Calculated properties

Rb2K2Cd2SnSi (space group #38) by SCAN0 → theoretical smallest direct gap 1.392 eV
gurimite (Ba3V2O8), +1% strain applied along the [1-100] axis by LDA → theoretical smallest direct gap 3.814 eV; vs observed: unstrained Ba3V2O8 (R-3m): band gap = 3.8 eV (powder, diffuse reflectance)
C8H6BrN (space group P-1) by optB88-vdW → theoretical smallest direct gap 3.480 eV
K2PbI4 (space group #74) by HSE06 → theoretical smallest direct gap 1.830 eV, hole mass (harmonic mean over directions) 1.756 m_e
HfPt2S6 (space group C2/m) by r²SCAN+rVV10 → theoretical smallest direct gap 1.454 eV
ordered NaSe0.5S0.5 (space group #186), (10-10) biaxial strain, ε_∥ = +1.6%, ε_⊥ = 0 by DSH → theoretical smallest direct gap 2.514 eV
RuAsSe (space group #4) by DD-RSH-CAM → theoretical smallest direct gap 1.709 eV
Ga2AlB2As5 (space group Cm) by B3PW91 → theoretical smallest direct gap 1.654 eV
ordered Cd0.4Zn0.6Se (space group #119), (001)-plane biaxial strain: +1.2% by HSE06 → theoretical smallest direct gap 1.848 eV, hole mass (harmonic mean over directions) 0.289 m_e, energy relative to the unstrained cell 1.413 meV/atom, mean in-plane stress, positive in tension 0.737 GPa
C3NH5I, sheet, on the lattice of C3NH5Br by HSE06 → theoretical smallest direct gap 4.663 eV
LaYbSe2S (space group Cmc21), +2.25% uniaxial strain along [010] by HSE06 (remark: 4f levels left out) → theoretical smallest direct gap 1.741 eV, energy relative to the unstrained cell 2.510 meV/atom, uniaxial stress, positive in tension 1.447 GPa
Be3CdS4 (space group #215) by PBEsol+D3(BJ) → theoretical smallest direct gap 3.040 eV
La3AsS3 (space group #11), uniaxial [001] strain of +1.6%, laterally clamped by HSE06 → theoretical smallest direct gap 0.856 eV, energy relative to the unstrained cell 2.222 meV/atom, uniaxial stress, positive in tension 1.507 GPa
CuAgSc2S3Te (space group #8), keeping the CuAgAl2S3Te lattice by MS2 → theoretical smallest direct gap 0.895 eV
lonsdaleite Si, (11-20)-plane biaxial strain: -2.4% by HSE06 → theoretical smallest direct gap 1.402 eV; vs observed: unstrained Si (Fd-3m): smallest direct gap = 3.48 eV
Ga3AlSe3S (space group #156), (0001)-plane biaxial strain: +1.5% by LDA → theoretical smallest direct gap 0.790 eV
BeCd3Te3S (space group #160) by HSE06 → theoretical smallest direct gap 1.830 eV, hole mass (harmonic mean over directions) 0.461 m_e
HgP2 (space group #194), (0001)-plane biaxial strain: +3% by HSE06+D3 → theoretical smallest direct gap 0.993 eV, energy relative to the unstrained cell 15.95 meV/atom, mean in-plane stress, positive in tension 3.636 GPa
CsTlIn2Cl4 (space group #10) by HSE06 → theoretical smallest direct gap 2.983 eV
RbNa2ReO4 (space group #82) by rSCAN → theoretical smallest direct gap 2.225 eV
Cd2ZnO3 (space group #164) by r2SCAN → theoretical smallest direct gap 0.618 eV
Bi2InS4I (space group #12), (001)-plane biaxial strain: -1.5% by PBEsol → theoretical smallest direct gap 1.535 eV
Ba4Si3O10 (space group I4/mmm) by PBEsol → theoretical smallest direct gap 2.588 eV
KCN (space group #9), pressurized to 0.5 GPa by HSE06 → theoretical smallest direct gap 6.974 eV
SrCaCu4O4 (space group #119) by PBEsol → theoretical smallest direct gap 1.492 eV
paraelectric thiourea (CH4N2S), pressurized to 2 GPa by HSE06+D3 → theoretical smallest direct gap 4.438 eV
wadsleyite (Mg2SiO4), (001) biaxial strain, ε_∥ = +3.6%, ε_⊥ = 0 by r2SCAN → theoretical smallest direct gap 5.081 eV; vs observed: unstrained Mg2SiO4 (forsterite, Pnma): band gap = 8.7 eV (300 K, normal-incidence specular reflectance)
Na2CuAsO4 (space group P1) by B1WC → theoretical smallest direct gap 2.123 eV
Pb4SnS5 (space group #166), under +4.5% shear between [11-20] and [1-100] by GW (G₀W₀@r²SCAN) (remark: doubtful: the gap is so narrow that the bands may be crossed or inverted) → theoretical smallest direct gap 0.378 eV
Sn4Ge4SeSTe6 (space group #6), (001)-plane biaxial strain: -1% by PBEsol → theoretical smallest direct gap 0.248 eV
In2STe2 (space group #44) by mBEEF → theoretical smallest direct gap 1.574 eV
NaSO4 (space group #2) by r²SCAN+rVV10 → theoretical smallest direct gap 4.911 eV